Calculated properties

| compound | symmetry | case | measured | theory | remark | result |
|---|---|---|---|---|---|---|
| Au1 In2 Na3 | Fd-3m, #227 | neutral Au vacancy defect (Vac_Au), 24-atom host supercell | - | optB88-vdW | - | near-Fermi-level density of states (DOS, window half-width ≈ 0.4 eV) 0.356 states/eV per atom |
| Pb7 S5 Se1 Te1 | Imm2, #44 | neutral Te-on-Pb antisite defect (Te_Pb) (site 7 of 7), pure-element reservoirs, 28-atom supercell | - | SevenNet-0 (machine-learned potential) | - | formation enthalpy 1.6 eV |
| C3 Nb2 V1 W1 | R3m, #160 | neutral vanadium vacancy defect (Va_V), pure-element reservoirs, 28-atom supercell | - | r2SCAN+D3(BJ)-ATM+SOC | doubtful: it includes the strain energy of another functional's geometry | formation enthalpy 3.9 eV |
| Cu2 La1 Ni3 | P6/mmm, #191 | neutral Cu vacancy defect (Vac_Cu), 36-atom host supercell | - | r²SCAN | - | average outward movement of the atoms coordinating the defect site -0.012 Å; maximum host-atom displacement Δr_max 0.270 Å |
| LuSbI6 | C2 | sheet, 1 layer | - | r2SCAN+D3(BJ) | - | ionization energy 6.4 eV |
| CoPtAl2 | P4/mmm | - | - | LDA | - | near-Fermi-level density of states (DOS, window half-width ≈ 0.4 eV) 0.391 states/eV per atom |
| Al1 Co1 Hf1(10-10) surface | P-62m, #189 | thickness t = 11.8 Å | - | BLYP | - | computed VBM–CBM gap 0.0 eV |
| Sn1 Ti1 Zr1(101) surface | P4/nmm, #129 | thickness t = 10.6 Å | - | PBEsol | - | work function Φ 3.0 eV |
| Pd5Cu4 | I4/mmm | - | - | PBEsol | - | near-Fermi-level density of states (DOS, window half-width ≈ 0.2 eV) 0.794 states/eV per atom; G_Hill 55.78 GPa; isotropic Young's modulus in the Voigt–Reuss–Hill (VRH) scheme 152.2 GPa; elastic stiffness c11 282.1 GPa; elastic stiffness c12 113.2 GPa; elastic stiffness c13 170.2 GPa |
| magnesium metagermanate ilmenite | - | - | MgGeO3 (Pbca): optical gap 5.68 eV (polycrystal, 295 K, diffuse reflectance) | PBEsol | - | computed largest energy gap near the Fermi level 3.868 eV; computed occupied-unoccupied gap 3.868 eV |
| Cd1 Hg1 Se8 Zn6 | P-42m, #111 | - | - | PBEsol | - | bulk modulus B0 61 GPa |
| Sc2Pd3Au4 | C2/m | (001) surface, 8.0 Å film | - | PBEsol | - | near-Fermi-level density of states (DOS, window half-width ≈ 0.2 eV) 0.431 states/eV per atom |